Calculations on the (1 1 0) surface of PbSnTe2 (P4/nmm) with r²SCAN+rVV10 yield an E_surf of 0.3 J/m^2.

Calculations on the H interstitial (H_i) in antifluorite lithium telluride with r²SCAN, against HSE06's band edges yield an acceptor charge transition level referenced to the VBM of 1.51 eV and a depth ΔE of the deepest defect level from the closer of Ec and Ev of 1.51 eV.

Calculations on the (10-11) surface of Mg3Au (P63/mmc) with r2SCAN meta-GGA yield an E_surf of 1.0 J/m^2.

With r²SCAN+rVV10, we obtain for BaOsO5 (P4) (no spin) a formation energy of -1.7 eV/atom.

Calculations on ScCo (B2) with Co richness of 0.3 with VASP (PBEsol) yield a relative surface area of {100} faces of 62.7 %, an average work function of 3.31 eV and an averaged surface stress of 0.773 N/m.

Calculations on the (0001) surface of BaTh3Au2Ge4 (R-3m) (another termination) with r2SCAN meta-GGA yield an E_surf of 1.1 J/m^2.

With DD-r²SCANH with spin-orbit coupling, we obtain for TeOBr2 (P21/m) a calculated band gap of 3.0 eV.

With r²SCAN+rVV10, we obtain for the (0001) surface of Ca2Ga2Se2S3 (P-3m1) an electron affinity at the semilocal level of 4.62 eV and an ionisation potential from a semi-local functional of 5.90 eV.

With r2SCAN meta-GGA, we obtain for interstitial H in LaIr2B2C (I4/mmm) a H binding energy (one added atom) of -0.14 eV, a relaxation volume Ω_rel of an interstitial hydrogen atom of 2.3 Å3 and a change in total magnetic moment of the cell on adding one H atom of 0.00 μ_B.

With r²SCAN+rVV10, against HSE06's band edges, we obtain for the H interstitial (H_i) in cubic potassium antimonide (Fm-3m) a depth ΔE of the deepest defect level from the closer of Ec and Ev of 0.46 eV, a donor ionization energy of 0.46 eV and an acceptor level of interstitial hydrogen above the valence-band maximum of 1.00 eV.

Calculations on the TiN-gated HfO2/SiO2 stack (t_HfO2 = 2.2 nm, t_SiO2 = 0.7 nm, Al ×1 and Zr ×2 in cap plane, VO ×3 in O plane, vacancy ×4 in contact plane) with our DFT code (PBE) yield a gate-source threshold voltage of 0.218 V, a log₁₀ of the leakage current density through the gate stack of -5.32 A/cm², a channel charge density of 6.87 10¹²/cm², an EWF of 4.43 eV and a work of separation (WoS) of 8.91 J/m^2.

Calculations on CuBSeS (Cc) with HSE06 hybrid DFT yield a calculated minimum direct band gap of 2.37 eV.

With VASP (PBEsol, Makov-Payne), we obtain for threefold vacancy beside Sr in HfO2 at Δμ(O) = −2 eV a trap depth Et for the first electron of 0.977 eV, a relaxation energy of the first added electron of 0.970 eV and an Eb of 1.79 eV.

Calculations on RaSrO2 (P4/nmm) with r2SCAN meta-GGA yield a mean atomic volume of 21 Å3/atom.

Calculations on BaInGeH (P-3m1) with HSE06 hybrid DFT yield a calculated band gap of 0.6 eV.

Calculations on magnesium-doped GaP with a dopant concentration of 1×10¹³ cm⁻³ under an applied strain of +0.6% with effective-mass theory with HSE06 parameters yield a √⟨r²⟩ of 2.55 nm.

With r²SCAN+rVV10, we obtain for the (01-11) surface of CaBe2P2 (P-3m1) an ionization potential (IP) of 3.9 eV.

With r2SCAN meta-GGA, we obtain for the H interstitial (H_i) in LaPtIn (P-62m) a H binding energy (one added atom) of 0.12 eV, a relaxation volume Ω_rel of an interstitial hydrogen atom of 3.4 Å3 and a change in total magnetic moment of the cell on adding one H atom of 0.00 μ_B.

Experiment gives La3Nb2N6 (I4/mmm) a volume of 15.17 Å³/atom (155 K, diffraction). With DFT-LDA, we obtain for La3Nb2N6 (I4/mmm) a mean atomic volume of 15 Å3/atom.

Calculations on CsInSiO4 (Imm2) with r²SCAN+rVV10, averaged at 300 K yield an avg. mh* of 4.13 m_0.

In experiments on UN2 (Fm-3m), the volume is 12.48 Å³/atom (diffraction). Calculations on uranium dinitride (Fm-3m) with r²SCAN+rVV10 yield a mean atomic volume of 12 Å3/atom.

With learned potential, on a structure that it relaxed and DFT didn't, we obtain for the (0 0 1) surface of La3Co4Ge2Si2 (I4/mmm) a machine-learning force field (MLFF) adsorption energy ΔE_ads of N at a geometry relaxed only with the MLFF of -0.54 eV, a machine-learning force field (MLFF) adsorption energy ΔE_ads of O at a geometry relaxed only with the MLFF of -1.28 eV and a ΔE_N* − ΔE_O* (ML potential, geometry relaxed by the same potential and not by DFT) of 0.74 eV.

With r2SCAN meta-GGA, we obtain for Zr4Cu3Ge8 (P-42m) a magnetic moment per atom of 0.0 μB per atom.

With r2SCAN meta-GGA, we obtain for ThCuAs2 (P4/nmm) a crystallographic density Dx of 9.15 g/cm^3, a decomposition energy (negative if stable) of 37 meV/atom, an atomization energy per atom of 4.80 eV/atom and a density of states at the Fermi level of 0.27 per eV per atom.